## A15 Mo3Ga (Pm-3n)
DFT-r2SCAN results
V/N: 15 Å³/atom
measured: volume 15.05 Å³/atom (35 K, diffraction)

## CoAgPtNiAl4 (Pmmm), m/n superlattice, m = 1, n = 1
MGGAC results
net magnetic moment μ: 0.2 μ_B/atom

## TiCoSi (Pnma)
DFT (LDA) results
computed bandgap: 0.0 eV

## Cr2TiTe2Se2 (Cm), m/n superlattice, m = 1, n = 1
DFT-r2SCAN results
ΔHf: -0.8 eV atom⁻¹

## Zr4In2AlGa (Cmmm), m/n superlattice, m = 1, n = 1
r²SCAN+rVV10 results
remark: doubtful: differences from other cells or methods may come from unequal k-meshes, smearings or other settings
optical reflectivity at a wavelength of 589 nm: 47.20 %
n at 589 nm: 3.127
optical constant k at λ = 589 nm: 2.580
n at 193 nm: 1.627
optical constant k at λ = 193 nm: 2.540

## AgAlS2 (P3m1)
DFT-r2SCAN results
V/N: 18 Å³/atom
measured: volume 18.14 Å³/atom (diffraction)

## MgCdAt4 (I-4), 1 + 1 superlattice
r²SCAN+SOC results
ΔHf: -0.6 eV atom⁻¹

## Sb2S2Te, atomically thin sheet, two monolayers in the same orientation, sulfur above antimony
HSE12s results
IP: 6.2 eV

## Sr2SiGeO6 (Pmma), m/n superlattice, m = 2, n = 2
DFT-r2SCAN results
V/N: 10 Å³/atom

## CaLaCu2Si2Ge2 (Cm), 2 + 2 superlattice
DFT-HSE06 results
ΔHf: -0.5 eV atom⁻¹

## V10PtRh (Pmmm), 1 + 1 superlattice
v2-sregTM results
mean density of states in a window of roughly ±0.4 eV centred on EF: 0.857 states/eV per atom

## GaAlSeS (P3m1)
HSE06+D3 results
computed bandgap: 2.3 eV

## SbRh3 (Pm-3m)
DFT-r2SCAN results
ΔHf: -0.3 eV atom⁻¹

## Zr2V3W (R-3m)
DFT-PBEsol results
V/N: 16 Å³/atom

## Sc2InS (P6_3/mmc)
DFT-r2SCAN results
V/N: 21 Å³/atom

## wurtzite GaAs (P6_3mc)
DFT-r2SCAN results
computed bandgap: 1.0 eV
measured: GaAs (phase not stated): band gap 1.43 eV (near room temperature)

## InGa3N2As2 (P-4m2)
rMS-RPBEl results
mean density of states in a window of roughly ±0.4 eV centred on EF: 0.077 states/eV per atom

## Pb3SnSe2S2 (Pmm2), m/n superlattice, m = 2, n = 2
WC results
V/N: 27 Å³/atom

## L12 Pt3Ag (Pm-3m)
EAM (force field) results
V/N: 15 Å³/atom
measured: volume 14.83 Å³/atom (diffraction)

## Mg2Co2Ga3 (C2/m)
DFT-r2SCAN results
V/N: 15 Å³/atom

## TaFe2Ni2Zn (Imm2), m/n superlattice, m = 1, n = 1
DFT-PBEsol results
mean density of states in a window of roughly ±0.4 eV centred on EF: 1.022 states/eV per atom
spin polarization near EF: -25.94 %
highest spin moment of any atom: 1.423 μB
E_MAE (easy axis > 0): 0.128 meV/atom
MAE density (easy axis if positive): 1.706 MJ/m³
orbital part of the moment on the most strongly magnetic element: 0.055 μB

## BaCuSeF (P4/nmm)
DFT-HSE06 results
computed bandgap: 2.5 eV
measured: band gap 3.0 eV (P4/nmm, 298 K, bulk, undoped)

## ordered AlAs0.5P0.5 (P-6m2), m/n superlattice, m = 3, n = 3
DFT-HSE06 results
ΔHf: -0.4 eV atom⁻¹

## CsScTe2 (R-3m)
r²SCAN+D3(BJ) results
V/N: 35 Å³/atom